First-principles data

BaAuP (P-3m1), neutral Ba vacancy, 54-atom cell
functional: r2SCAN+SOC
density of states within about 0.4 eV of the Fermi energy: 0.136 states/eV per atom

Cs3BiTe3 (R3m)
functional: r²SCAN
hole effective mass (harmonic mean over directions): 1.380 m₀

In2RhBa (Cmcm), (001) face, 4.0 Å thin film
functional: PET-OMAD-S (machine-learned potential)
surface energy: 0.9 J/m^2

alpha-PbO2-type SnO2 (Pbcn)
functional: SCAN+rVV10
computed width of the largest electronic gap close to E_F: 2.048 eV
computed ε(lowest unoccupied) − ε(highest occupied): 2.048 eV
measured: SnO2 (Pbcn): band gap 3.74 eV (film, optical transmission)

Cd2Sr, (110)-oriented film, approximately 11 Å thick, with Mg on the outermost Cd sites
functional: r²SCAN
work function φ: 3.0 eV

AlCrTi4N2 (P-6m2), (11-20) face, 4.4 Å thin film
functional: PET-OMat-S (machine-learned potential)
surface energy: 2.1 J/m^2

Mo11HfGe4 (Cc), large pair separation
functional: HSE12
remark: doubtful: it includes the strain energy of another functional's geometry
pair interaction energy (negative = attractive): 0.006 eV

HPb2PF10 (P-1), Sb atom occupying a Pb lattice site, substitution level 1/4
functional: DFT-LDA
remark: doubtful: differences from other cells or methods may come from unequal k-meshes, smearings or other settings
maximum local spin moment: 0.389 Bohr magnetons

Au10Pd2Ca (P-1), neutral Pd interstitial, periodic cell with 26 atoms
functional: HSE12s
density of states within about 0.4 eV of the Fermi energy: 0.257 states/eV per atom

CoPt2Ni3 (P-3m1), (10-10) surface, 4.6 Å film
functional: HSE
remark: doubtful: the run may have ended in a false, metastable or unconverged electronic or spin state
maximum local spin moment: 2.445 Bohr magnetons

PtCo2 (Pnma)
functional: r²SCAN
a: 5.187 Å
unit cell dimension b: 3.744 Å
c lattice constant: 7.737 Å
density: 13.84 g/cm3
nearest-neighbor distance averaged over all atoms: 2.503 Å
closest atom–atom distance: 2.492 Å

Pb4Sn2S3Se3 (Cm)
functional: GGA-PBEsol
Voigt–Reuss–Hill shear modulus: 27.31 GPa
modulus of elasticity (Hill average): 69.12 GPa
Poisson's ratio (Hill): 0.266

ordered Cs0.2Rb0.8Br (Immm), (010) face, 10.4 Å thin film
functional: HSE
surface energy: 0.1 J/m^2

AlY2 (Pnma), (010) face, 10.1 Å thin film
functional: r2SCAN+rVV10
remark: doubtful: it includes the strain energy of another functional's geometry
surface energy: 1.3 J/m^2

PtRu3GeSi3, (110)-oriented film, ca. 11 Å thick
functional: HSE
computed electronic band gap: 0.0 eV

RbAuSeS2 (C2/c), (100) surface, 12.1 Å film
functional: HSE
remark: doubtful: the cells may differ in a second way, such as a distortion that only some of them made, so their differences needn't come from the stated change
valence band maximum below the vacuum level: 5.6 eV

BaHfP2 (R-3m), (11-20) surface, 5.8 Å film
functional: r²SCAN
nearest-neighbor distance averaged over all atoms: 2.705 Å
geometric slab thickness excluding atomic radii: 4.698 Å
closest atom–atom distance: 2.497 Å

Cr2Ag2SiS6 (C2/m), Br atom occupying a S lattice site (3-fold site), substitution level 1/18
functional: PBEsol+DMFT
remark: not the ground state
largest persistent d-electron local moment in the paramagnet: 3.456 Bohr magnetons
highest instantaneous on-site magnetic moment of the d electrons: 3.634 Bohr magnetons

Nb2TiGe2 (P4/mbm), neutral Nb-site vacancy, periodic cell with 30 atoms
functional: r2SCAN+rVV10
density of states within about 0.4 eV of the Fermi energy: 0.443 states/eV per atom

InGaP2 (Cm)
functional: GGA-PBEsol
formation energy per atom: -0.3 eV per atom

HgTeSe2 (C2/m), atomically thin sheet, layer count 1
functional: HSE06+D3
computed direct gap E_g,dir: 2.289 eV

Bi3In4Au3 (P3m1), (11-20) face, 6.7 Å thin film
functional: HSE
work function φ: 4.2 eV

Al3Ni2La (P6/mmm)
functional: r²SCAN
a: 5.379 Å
c lattice constant: 4.031 Å

Cd2Hg2SSe3 (P3m1), (11-20) surface, 10.7 Å film
functional: MS-PBEl
valence band maximum below the vacuum level: 5.5 eV